CsK₂F₃ [P-3m1] by HSE06 => formation energy -2.75 eV per atom
SrPb₂Te₃ [P-3m1] by rev-vdW-DF2 => elastic constant C13 29.84 GPa, elastic constant C33 58.05 GPa, elastic constant C44 36.29 GPa, Poisson's ratio (Hill average) 0.252, longitudinal speed of sound in a polycrystal 3.221 km/s, transverse speed of sound in a polycrystal 1.856 km/s
NaGaO2 [R3m] by r2SCAN => volume 10.4 Å³ per atom; vs observed: NaGaO2 (Pna21): volume = 13.12 Å³/atom (diffraction)
Pt₃Rh [Cmmm] by r²SCAN-L => density of states within about 0.2 eV of the Fermi level 1.938 states/eV per atom, mean Fermi velocity 3.137 10⁵ m/s
Mg₂GeO₄ [Imma] by PBEsol => formation energy -2.42 eV per atom
Ag₂ZnSnS₄ [I-42m] by PBEsol+D3(BJ) => volume 21.7 Å³ per atom
Sc2Ag3 [I4/mmm], at 10 GPa by PET-OMat-S (machine-learned potential) (remark: without LO-TO splitting) => highest zone-center phonon 247 cm⁻¹
zinc-blende MgSe [F-43m], +3% biaxial strain in the (001) plane by r²SCAN+D3(BJ) => static dielectric constant 6.7
LuSeF [P4/nmm], on the lattice of LaSeF by HSE06 => calculated band gap 2.56 eV
Hf2TiNbN [P4/mmm] by HSE06 => formation energy -0.76 eV per atom
NaYOsH₆ [F-43m] by r2SCAN => electron effective mass 0.68 electron masses
Y₂Pd₂O₅ [P4₂/m] by r²SCAN+D3(BJ)-ATM => static dielectric constant 17.1
MgLaCuP₂ [P3m1], -2.4% biaxial strain in the (11-20) plane, other dimensions held by PBEsol (remark: doubtful) => static dielectric constant 20.9
ordered Mg₀.₂₅Cd₀.₂₅Zn₀.₅Se₀.₅S₀.₅ [C2] by r²SCAN+D3(BJ)-ATM => volume 23.0 Å³ per atom
ordered Cd₀.₂Zn₀.₈Se₀.₈Te₀.₂ [R3m], at 2 GPa by LDA => volume 23.2 Å³ per atom
Sr2Al3 [Fdd2] by optB86b-vdW => calculated band gap 0.00 eV
TaAu [P4/nmm], +2.4% uniaxial strain along [100] by EAM (force field) => lowest optical phonon at the zone centre (negative if imaginary) 46.84 cm⁻¹
LaSF [P-6m2] by vdW-DF2 => volume 21.2 Å³ per atom; vs observed: LaSF (P4/nmm): volume = 19.09 Å³/atom (diffraction)
Ti₂W₃C₅ [Amm2] by r2SCAN => formation energy -0.17 eV per atom
CdS [P4₂/mnm], -3.6% uniaxial strain along [110], other dimensions held by r²SCAN+D4 => energy relative to the unstrained cell 7.601 meV/atom, uniaxial stress, positive in tension -2.586 GPa
Ba₂CaSrTaNbO₉ [P3m1] by HISS (remark: doubtful: it includes the strain energy of another functional's geometry) => energy of mixing from Ba3SrTaNbO9 and Ca3SrTaNbO9 in the P3m1 structure 14.9 meV/atom
arsenopyrite-type RuSbS by PBEsol => volume 18.1 Å³ per atom
Li2SrCaBi2 [P-3m1] by PET-MAD-S 1.6 (machine-learned potential) => volume 27.7 Å³ per atom
NbW₄Mo [C2/m], -1.5% uniaxial strain along [010] by TPSS => calculated band gap 0.00 eV